Calculated properties

[HSE06+D3] rutile magnesium difluoride: V/N = 11 Å³/atom; vs expt.: volume 10.88 Å³/atom (diffraction)
[r²SCANh] B2 TiCo: V/N = 14 Å³/atom
[r²SCAN+D4] chalcanthite (CuSO₄·5H₂O): theoretical direct gap Eg^dir = 1.62 eV
[r²SCAN0] RbCuZrSe₃ [Cmcm, No. 63]: theoretical direct gap Eg^dir = 1.90 eV; vs expt.: band gap 0.95 eV (diffuse reflectance)
[vdW-DF2] TlAgTe2 [I-4m2]: V/N = 35 Å³/atom; vs expt.: volume 29.23 Å³/atom (diffraction)
[RPBE] C15 ZrMo₂ [Fd-3m, No. 227]: V/N = 19 Å³/atom; vs expt.: volume 18.20 Å³/atom (diffraction)
[r²SCAN+D3] niobium(III) nitride [Fm-3m, No. 225]: K0 = 334 GPa; vs expt.: bulk modulus 348 GPa
[optB86b-vdW] L12 FeNi₃ [Pm-3m, No. 221]: V/N = 11 Å³/atom; vs expt.: volume 11.14 Å³/atom (diffraction)
[rev-vdW-DF2] cubic Laves phase NdIr₂: cell length a = 7.648 Å; vs expt.: a = 7.605 Å (C15 Cu2Mg type)
[B3LYP] Lu₅Sn₃ [P6₃/mcm, No. 193]: formation energy from the elements = -0.7 eV atom⁻¹
[HSE06+D3] cubic potassium metatantalate: formation energy from the elements = -2.8 eV atom⁻¹; vs expt.: formation enthalpy -1408 kJ/mol (perovskite, powder, calorimetry)
[SCAN] YbTe [Fm-3m] (remark: the same as its TO mode, since it is a metal in this method): long-wavelength LO phonon frequency ωLO = 118 cm⁻¹; vs expt.: zone-centre LO phonon 145 cm⁻¹ (IR)
[r²SCAN0] europium [Im-3m, No. 229]: K0 = 13 GPa; vs expt.: Eu (bcc, Im-3m): bulk modulus 8.3 GPa (300 K)
[BLYP] eta-TiNi3 [P63/mmc]: isotropic modulus of rigidity = 81.7 GPa, E_iso = 211 GPa, effective isotropic Poisson ratio = 0.294, C11 = 290 GPa, C12 = 118 GPa, C13 = 106 GPa
[vdW-DF2] δ-NaAsSe₂: theoretical direct gap Eg^dir = 0.97 eV; vs expt.: NaAsSe2 (Pc): band gap 1.75 eV (powder, optical absorption edge)
[PBE0] caesium silver indium chloride double perovskite: formation energy from the elements = -1.5 eV atom⁻¹
[RPBE] cobalt monoboride [Pnma, No. 62]: V/N = 8 Å³/atom; vs expt.: volume 7.86 Å³/atom (diffraction)
[DFT-r2SCAN] Mn₃Sn [P6₃/mmc, No. 194]: formation energy from the elements = 0.0 eV atom⁻¹
[vdW-DF3-opt2] cubic boron monoarsenide: V/N = 14 Å³/atom; vs expt.: volume 13.63 Å³/atom (diffraction)
[HSE06+D3] spinel manganous ferrite (remark: D3 may have made this false): cell length a = 8.456 Å; vs expt.: a = 8.52 Å (spinel)
[revPBE] pyrite-type platinum diarsenide: K0 = 130 GPa; vs expt.: bulk modulus 224 GPa (cubic pyrite, powder, synchrotron X-ray diffraction in diamond anvil cell)
[DFT-PBEsol] monoclinic aluminium molybdate: formation energy from the elements = -2.3 eV atom⁻¹
[HSE06+D3] zincospiroffite (Zn₂Te₃O₈): formation energy from the elements = -1.2 eV atom⁻¹; vs expt.: formation enthalpy -1722 kJ/mol (powder, 298.15 K, acid-solution calorimetry in 5 N HCl)
[BLYP] strontium dioxide [I4/mmm, No. 139]: cell length a = 3.602 Å, c = 6.939 Å; vs expt.: a = 3.54, c = 6.55 Å (C11, CaC2 type)
[HSEsol] barium zinc fluoride [Cmc2₁, No. 36]: isotropic modulus of rigidity = 27.9 GPa, E_iso = 73.2 GPa, effective isotropic Poisson ratio = 0.312, C11 = 147 GPa, C12 = 46.6 GPa, C13 = 71.4 GPa
[DFT-PBE] magnetite (triiron tetraoxide) [Fd-3m, No. 227]: spin magnetic moment of Fe = 3.40 Bohr magnetons; vs expt.: ordered moment 3.82 μB (for Fe, A site, polarized neutron diffraction)
[PBE0] YbAs [Fm-3m]: formation energy from the elements = -0.9 eV atom⁻¹; vs expt.: formation enthalpy -61.8 kcal/mol (NaCl structure)
[vdW-DF3-opt2] rhombohedral bismuth iron oxide [R3c, No. 161] (remark: in its own antiferromagnetic order): net magnetization = 0.0 Bohr magnetons per atom; vs expt.: BiFeO3 (perovskite): saturation moment per atom 0.01 μB (in a saturating field, 5 K, weak ferromagnetism of canted antiferromagnet, epitaxial film, SQUID magnetometry)
[DFT-PBEsol] tetragonal potassium azide [I4/mcm, No. 140] (remark: of the electrons alone, at long wavelengths): optical refractive index = 1.61, birefringence = 0.238; vs expt.: size of the birefringence 0.14 (at 589 nm, approximate value)
[rVV10] hexagonal close-packed lutecium: K0 = 50 GPa; vs expt.: bulk modulus 47.6 GPa (CRC handbook value)
[MS2] scheelite-type barium tungsten oxide [I4₁/a, No. 88] (remark: without LO-TO splitting): highest optical phonon frequency at Γ = 938 cm⁻¹; vs expt.: highest zone-centre phonon 926 cm⁻¹ (scheelite, single crystal, 300 K, Raman scattering)
[AM05] Li₂In₂SiS₆ [Cc, No. 9]: V/N = 22 Å³/atom; vs expt.: volume 21.87 Å³/atom (296 K, diffraction)